r²SCAN+rVV10 run on LiSr2Cu3Se4 in Pmn21 finished: formation energy per atom = -1.19 eV per atom
r2SCAN meta-GGA run on Ra₂CaF₆ in P3̄ finished: formation energy per atom = -4.10 eV per atom
r2SCAN meta-GGA run on Li₂CdCl₄ in Cmmm finished: formation energy per atom = -1.76 eV per atom
r²SCAN+D4 run on ordered Hf₀.₅Zr₀.₅O₄Te in P2₁ finished: formation energy per atom = -2.44 eV per atom
r²SCAN+rVV10 run on Na₃ScBr₆ in R3 finished: formation energy per atom = -1.85 eV per atom
r²SCAN+rVV10 run on ordered Sr₀.₂Ca₀.₈O in I4/m finished: formation energy per atom = -3.21 eV per atom
r2SCAN meta-GGA run on Cs₂MgH₄ in I4/mmm finished: formation energy per atom = -0.33 eV per atom
r2SCAN meta-GGA run on NaBaVO4 in P3m1 finished: formation energy per atom = -2.82 eV per atom
r²SCAN+rVV10 run on RbLaSe₂ in R3̄m finished: formation energy per atom = -2.09 eV per atom
r2SCAN meta-GGA run on BiMgSbO₆ in P4₂nm finished: formation energy per atom = -1.67 eV per atom
r²SCAN+D4 run on TiNF in Pmmn finished: formation energy per atom = -2.52 eV per atom
r2SCAN meta-GGA run on K3Na(SO4)2 in P-3m1 finished: formation energy per atom = -2.03 eV per atom
DFT (PBEsol) run on W₂Os₂Pt in Cmcm finished: formation energy per atom = -0.14 eV per atom
r2SCAN meta-GGA run on Sr₃NiCu₂ in C2/m finished: formation energy per atom = -0.05 eV per atom
r2SCAN meta-GGA run on CaYSi2 in Pmma finished: formation energy per atom = -0.75 eV per atom
r2SCAN meta-GGA run on 1T-ZrTe₂ in P3̄m1 finished: formation energy per atom = -1.07 eV per atom; vs expt.: formation enthalpy -294.1 kJ/mol (powder, 298.15 K, fluorine combustion calorimetry)